(001)-oriented orthorhombic AsZn surface, 11.5 Å film / DFT (PBE) / ionization potential 4.66 eV
(11-20)-oriented ordered Li2S0.5Se0.5 surface in R-3m, 8.3 Å film / hybrid DFT (HSE06) / electron affinity 1.75 eV
As2K4Zn in R-3m / PET-OMAD-S+D3(BJ) (machine-learned potential) / volume 33.1 Å³ per atom [measured: volume 36.67 Å³/atom (293 K, diffraction)]
ordered Sn0.125Si0.875 in Pmm2, neutral Sn monovacancy, 32-atom cell / DFT (PBEsol) / calculated gap between filled and empty levels 0.000 eV
Ge2Sc2Se5 in P-3m1 / r²SCAN+rVV10 / volume 23.4 Å³ per atom
AsBrCr in P3m1, ultrathin sheet, 2 layers / rev-vdW-DF2 / mean distance to the nearest neighbour 2.478 Å / height between the outermost atoms 8.511 Å / mean spacing of the layers 5.754 Å
(010)-oriented ordered Ta0.5Nb0.5As0.5P0.5 surface in Pc, 14.5 Å film / DFT (PBE) / surface energy 1.93 J/m²
ilmenite-type LiAsO3 in R-3, (11-20) surface, 4.8 Å film / revPBE+D3(BJ) / ionization potential 7.47 eV
MnS in R-3m, neutral C interstitial, 28-atom cell, Mn-rich / DFT-LDA (remark: doubtful: it includes the strain energy of another functional's geometry) / formation energy 3.08 eV
MoSi2-type AlCr2 / LAK / density of states within about 0.4 eV of the Fermi level 0.666 states/eV per atom
HfTi2C3 in P-3m1 / BLYP / density of states within about 0.4 eV of the Fermi level 0.159 states/eV per atom
GaIn2SeTe2 in P3m1 / SevenNet-l3i5 (machine-learned potential) / volume 28.0 Å³ per atom